Simulation summary

Task: estimate the LDA result for tin monoxide [Cmce].
Answer: mean electron mass 0.26 electron masses

Task: estimate the MACE-MPA-0 (machine-learned potential) result for Al$_2$Ga$_4$Sb$_2$PN$_3$ [Pm] (ε_[001] = +1.6%, uniaxial).
Answer: volume 19.5 Å³ per atom

Q: What does PBE+U give for strontium europium rhodium boride (Sr$_3$Eu$_2$Rh$_{14}$B$_{10}$) [Fmmm]?
A: The net moment is 0.48 μB per atom.

Task: estimate the HSE06@PBE result for MgBrI [P3m1] (ε_[11$\bar{2}$0] = -1.6%, uniaxial).
Answer: calculated band gap 4.11 eV

Q: What does GGA-PBEsol give for cubic perovskite MoCaO$_3$ [Pm$\bar{3}$m] (under 2 GPa pressure) (remark: doubtful)?
A: The density of states within about 0.2 eV of the Fermi level is 0.337 states/eV per atom.

Task: estimate the GW (G0W0 from PBE) result for CuAu-ordered GaP$_{0.5}$As$_{0.5}$ (ε_[001] = +1%, uniaxial).
Answer: calculated smallest direct gap 1.613 eV
Experiment gives GaP0.5As0.5 (alloy, F-43m) a smallest direct gap of 2.04 eV (polycrystal, 1e+17 carriers per cm³, 300 K, electroreflectance).

Task: estimate the PET-OMat-S (machine-learned potential) result for cuprous oxide [Pn$\bar{3}$m] (+4.5% [001]/[110] shear strain).
Answer: lowest optical phonon at the zone centre (negative if imaginary) 53.28 cm⁻¹

Task: estimate the GGA-PBEsol result for ordered Mg$_{0.5}$Zn$_{0.5}$Te [P$\bar{4}$m2].
Answer: energy of formation -0.59 eV per atom

Task: estimate the HSE06@PBE result for ordered Ge$_{0.75}$Si$_{0.25}$ [Cm] (biaxial ε$_∥$ = -1.5%, (001) plane).
Answer: calculated band gap 0.86 eV

Q: What does GGA-PBEsol give for intermetallic Ag$_4$Cu$_3$In$_3$ [Amm2] (under 10 GPa pressure)?
A: The volume is 15.5 Å³ per atom.

Q: What does SevenNet-0 (machine-learned potential) give for a 2D slab of ordered In$_{0.75}$Ga$_{0.25}$S (strained -1% along both in-plane axes)?
A: The energy relative to the unstrained cell is 1.667 meV/atom and the mean in-plane stress, positive in tension is -0.852 N/m.

Task: estimate the r2SCAN+rVV10 result for titanium disulfide [P$\bar{3}$m1] (biaxial ε$_∥$ = -1.2%, (0001) plane).
Answer: density of states within about 0.2 eV of the Fermi level 0.070 states/eV per atom, energy relative to the unstrained cell 3.685 meV/atom and mean in-plane stress, positive in tension -2.237 GPa

Q: What does GGA-PBE give for CsAgCl2 [Cmcm]?
A: The hole mass (harmonic mean over directions) is 1.500 m_e.

Task: estimate the GGA-PBE result for ordered In$_{0.5}$Al$_{0.5}$As$_{0.875}$Sb$_{0.125}$ [Pm] (biaxial ε$_∥$ = +0.5%, (001) plane).
Answer: volume 27.3 Å³ per atom

Q: What does GGA-PBE give for intermetallic CuAl$_3$ [R$\bar{3}$m]?
A: The volume is 15.2 Å³ per atom.

Q: What does MACE-MPA-0 (machine-learned potential) give for AgKH$_2$O$_2$ [Pm]?
A: The volume is 15.4 Å³ per atom.

Task: estimate the CHGNet 0.3.0 (machine-learned potential) result for rock-salt germanium selenide.
Answer: volume 22.7 Å³ per atom
When GeSe (Pnma) is measured, the volume is 22.57 Å³/atom (diffraction).

Q: What does PBE+D3 give for zinc-blende ZnO (remark: without LO-TO splitting)?
A: The top optical phonon is 368 cm⁻¹.
Experiment gives ZnO (P63mc) a highest zone-centre phonon of 552 cm⁻¹ (the silent B1 mode, at 10 K, by inelastic neutron scattering, on a single crystal).

Task: estimate the LDA result for ordered W$_{0.25}$Mo$_{0.75}$S$_2$ [P$\bar{6}$m2].
Answer: hole mass (harmonic mean over directions) 0.699 m_e

Task: estimate the PET-OMAD-S (machine-learned potential) result for B2 AgMg (under 2 GPa pressure).
Answer: volume 17.2 Å³ per atom
When AgMg (Pm-3m) at ambient pressure is measured, the volume is 18.16 Å³/atom (diffraction).

Q: What does GGA-PBE give for cubic rubidium zinc fluoride (remark: doubtful)?
A: The hole mass (harmonic mean over directions) is 1.185 m_e.

Q: What does GGA-PBE give for titanium niobium zirconium nitride (Ti$_2$Nb$_3$ZrN$_6$) [P3m1] (remark: doubtful: it includes the strain energy of another functional's geometry)?
A: The energy of formation is -1.54 eV per atom.

Task: estimate the GGA-PBEsol result for GaAlNAs [Cm] (Cm-ordered, unlike-pair fraction 56%).
Answer: energy of formation -0.35 eV per atom

Task: estimate the GGA-PBEsol result for ordered Cs$_{0.5}$Na$_{0.5}$F [R$\bar{3}$m] (+1.5% biaxial strain in (0001), no Poisson relaxation).
Answer: mean electron mass 0.44 electron masses